We ran PET-OMat-S (machine-learned potential) on tetragonal MgCu₂SiS₄ (I-42m) (+0.75% (001) biaxial strain) and found that its volume per atom is 19 A^3/atom. Measurements on unstrained MgCu2SiS4 (Pmn21) find a volume of 18.83 Å³/atom (293 K, diffraction).
When monoclinic lithium nickelate (LiNiO₂) (P2₁/c) is calculated with BEEF-vdW, the highest spin moment of any atom is 0.735 μB.
We ran PET-OMat-S (machine-learned potential) on tetragonal PtCo₂Pd (P4mm) and found that its volume per atom is 13 A^3/atom.
When orthorhombic Ta₂NiIrPt₂Zn₂ (C222) (-1.6% (001) biaxial strain) is calculated with r2SCAN, the theoretical band gap is 0.0 eV.
We ran SevenNet-l3i5 (machine-learned potential) on MgZnSeTe (R3m) (+0.8% biaxial strain in the (0001) plane) and found that its volume per atom is 29 A^3/atom.
When orthorhombic Pt₄AgTi₃Cu₂ (Pmmm) is calculated with r2SCAN, the avg. distance from Ti to its 12 NNs is 2.793 angstrom.
When tetragonal ZrAuIn₂ (P4/mmm) is calculated with PBEsol, the DOS within ~0.2 eV of EF is 0.407 states/eV per atom, the Fermi velocity averaged over the Fermi surface is 5.845 10⁵ m/s, the G_Hill is 49.62 GPa, the isotropic Young's modulus in the Voigt–Reuss–Hill (VRH) scheme is 129.7 GPa, the elastic stiffness constant C11 is 163.4 GPa and the elastic stiffness constant C12 is 90.02 GPa.
When monoclinic P₂Se (P2₁/m) (+1.5% (001) biaxial strain) is calculated with LDA, the E(ε) − E(0) is 3.505 meV per atom and the average in-plane stress (σxx + σyy)/2 (tensile > 0) is 1.998 GPa.
When tetragonal IrIn₆ (P4/mmm) (+1.5% (110) biaxial strain) is calculated with r2SCAN (remark: doubtful), the DOS within ~0.2 eV of EF is 0.457 states/eV per atom.
We ran r2SCAN on Ti3N2 (R3m) (on the lattice of Hf3N2) and found that its DOS within ~0.2 eV of EF is 0.751 states/eV per atom, its direction-averaged ωp is 2.344 eV and its orientationally averaged ρλ figure of merit is 19.56 10⁻¹⁶ Ω m².
When tetragonal Li₂HfZn₃ (P4/mmm) is calculated with r²SCAN+SOC, the volume per atom is 15 A^3/atom.
We ran r²SCAN+SOC on Zr4Ru (I4/m) and found that its DOS within ~0.2 eV of EF is 1.055 states/eV per atom.